Simulation summary

Crystal	Symmetry	Case	Functional	Calculated band gap E_g [eV]	expt.
cubic MnRh₂Ga	Fm3̄m	-0.75% [001] uniaxial strain	HSEsol	0.00	-
hcp Ru	P6₃/mmc	+2% [11̄00] uniaxial strain	HSE06	0.00	unstrained Ru (P63/mmc): band gap = 0 eV (a metal, no gap)
H2Pb2SOI2	Cm	-	optPBE-vdW	1.93	-
tetragonal Sc₂SeI₄	I4/mmm	lattice parameters set to Tl₂SeI₄ values	r2SCAN	0.00	-
tetragonal GeSe₂	I4̄2d	-	HSE06	2.59	GeSe2 (amorphous): optical gap = 2.1 eV (298 K)
IrRu	R-3m	-	HSE06	0.00	-
tetragonal TiCoPtAl	I4̄m2	-	r2SCAN-L	0.00	-
monoclinic La₃Bi₆SbAs₂	C2/m	+1% (010) biaxial strain	HSE06	0.00	-
Zr2Sn3S7Se3	P3m1	-	PBE0-1/3+SOC	2.29	-
tetragonal Mn₂AgAl₃	P4/mmm	-	HSE06	0.00	-
A15 Nb₃Sn	Pm3̄n	+1.6% [001] uniaxial strain	LDA	0.00	unstrained Nb3Sn (A15, Pm-3n): band gap = 0 eV (a metal, no gap)
orthorhombic ScAgAlSn	Pmmm	lattice parameters set to ScAgGaSn values	HSE06	0.00	-
orthorhombic In₃NAs₂	Imm2	-	HLE17	0.00	-
orthorhombic MoRu₂	Cmcm	-	r2SCAN+rVV10	0.00	-
orthorhombic N₂O	Pnma	at 4 GPa	GW (G0W0@PBEsol)	9.79	-
rhombohedral Hf₅Si	R32	lattice parameters set to Ti₅Si values	HSE06	0.00	-
orthorhombic AlNbO₄	Cmmm	+2% (100) biaxial strain, out-of-plane dimension fixed	HSE06	3.15	-
MgSnBr6	R-3	+3% biaxial strain in the (0001) plane	GW (G0W0@HSE06)	3.15	-
Ta	Im-3m	-0.5% biaxial strain in the (111) plane	r2SCAN+SOC	0.00	unstrained Ta (Im-3m): band gap = 0 eV (a metal, no gap)
orthorhombic La₃Bi₂Se	Immm	lattice parameters set to La₃Bi₂Te values	r2SCAN	0.00	-
GaAl2N3	Immm	+1.5% biaxial strain in the (010) plane	GW (G0W0@r2SCAN)	4.20	GaAl2N3 (alloy, P63mc): band gap = 4.87 eV (film, optical transmittance and reflectance)
monoclinic Ti₄As₄Te₃Se	C2	-	LDA	0.00	-
monoclinic InAlS₃	C2/m	-	rVV10	1.08	-
orthorhombic Ru₂RhAl₃	Cmmm	lattice parameters set to Ru₂NiAl₃ values	HSE06	0.00	-
cubic Sr₂LaFeO₆	Fm3̄m	lattice parameters set to Ba₂LaFeO₆ values	r2SCANh	1.74	-
trigonal BaLaZn₂Si₂	P3̄m1	+2% (0001) biaxial strain	r2SCAN+D3(BJ)-ATM+SOC	0.00	-
monoclinic Cd₂Zn₂S₃Se	Pm	lattice parameters set to Mg₂Zn₂S₃Se values	r2SCAN	1.99	-
hexagonal HfCu₂	P6/mmm	+2.25% (0001) biaxial strain, out-of-plane dimension fixed	SG4	0.00	-
monoclinic In₃GaBNP₄	Cm	-	r2SCAN	0.30	-
hcp Ti	-	-	HISS	0.00	band gap = 0 eV (a metal, no gap)
cubic MgRh₂Zn	Fm3̄m	-	LDA	0.00	-
triclinic Al₂Ga₂PAs₂Sb	P1	-	r2SCAN+rVV10	1.27	-